Computed values

N12 predicts that the (110) surface of Ti2TaMn3 (P4/mmm) (8.4 Å film) has a net magnetization of 0.4 μB per atom.
DFT-r2SCAN gives Cl3 Cr1 F3 La1 (Fmm2, no. 42) a net magnetization of 0.4 μB per atom.
DFT-r2SCAN gives Fe3CoB2 (Fmm2) a net magnetization of 1.4 μB per atom.
DFT-PBEsol predicts that Co1 Fe3 Mn3(11-20) (R3m, no. 160) (3.6 Å film) (remark: not the ground state; doubtful) has a net magnetization of 1.9 μB per atom.
DFT-PBEsol gives rhombohedral La<sub>2</sub>Ni<sub>7</sub> a net magnetization of 0.1 μB per atom. As measured, La2Ni7 (P63/mmc) has a saturation moment per atom of 0.06778 μB (polycrystal, in a saturating field, 5 K, magnetisation to 9 T).
DFT-PBEsol predicts that Cr3 O8 Zn2 (C2/m, no. 12) has a net magnetization of 0.5 μB per atom.
DFT-PBEsol predicts that the (100) surface of NiGaO3 (R-3) (8.2 Å film) has a net magnetization of 0.2 μB per atom.
DFT-PBEsol predicts that Cu1 F6 Na1 Rb2 (Fm-3m, no. 225) has a net magnetization of 0.2 μB per atom.
PBEsol+SOC predicts that Cl1 N1 U1(100) (P4/nmm, no. 129) (11.4 Å film) has a net magnetization of 0.5 μB per atom.
DFT-PBEsol gives the (100) surface of GdScGe (I4/mmm) (4.2 Å film) a net magnetization of 2.7 μB per atom.
DFT-PBEsol gives Cu3 Ni1 Pt1(010) (Imm2, no. 44) (3.5 Å film) a net magnetization of 0.1 μB per atom.
DFT (LDA) gives Mn3 P1(001) (Cmcm, no. 63) (8.6 Å film) (remark: not the ground state; doubtful) a net magnetization of 1.3 μB per atom.
DFT-r2SCAN predicts that sanguite (KCuCl<sub>3</sub>) (remark: not the ground state) has a net magnetization of 0.2 μB per atom.
DFT-r2SCAN gives Ag1 Au3 Pd4 V4 (C2, no. 5) a net magnetization of 0.4 μB per atom.
DFT-PBEsol gives a (11-20) slab of Hf1 P2 Y1 (about 8 Å thick (on the ordered crystal's own axes), with Dy for the outermost Y) a net magnetization of 0.6 μB per atom.
DFT-PBEsol predicts that Ag1 Co4 Nb3 (C2/m, no. 12) has a net magnetization of 0.2 μB per atom.
DFT-PBEsol gives O4 Ru1 Ta1(110) (I4<sub>1</sub>md, no. 109) (7.2 Å film) a net magnetization of 0.1 μB per atom.
DFT-HSE06 gives Co2 Ni1 Pd6(100) (Fmmm, no. 69) (5.7 Å film) (remark: doubtful: the cells may be in different spin or electronic states, so their differences needn't come from the stated change) a net magnetization of 0.8 μB per atom.
HSE12s gives the (100) surface of MnNiCu2 (I4/mmm) (3.5 Å film) a net magnetization of 1.4 μB per atom.
HISS gives the (11-20) surface of NaSmTe2 (R-3m) (4.5 Å film) a net magnetization of 1.2 μB per atom.
optB86b-vdW predicts that Ga1 Mn2 Mo1 (Fm-3m, no. 225) (remark: doubtful) has a net magnetization of 1.2 μB per atom.
AM05 predicts that Ba2 O6 Sc1 Ti1 (Fm-3m, no. 225) has a net magnetization of 0.0 μB per atom.
r2SCAN+rVV10 gives Cl6 Cs1 In1 V1(11-20) (P312, no. 149) (13.0 Å film) (remark: not the ground state) a net magnetization of 0.3 μB per atom.
DFT-HSE06 gives the (110) surface of ScCrO4 (I41/amd) (7.2 Å film) a net magnetization of 0.2 μB per atom.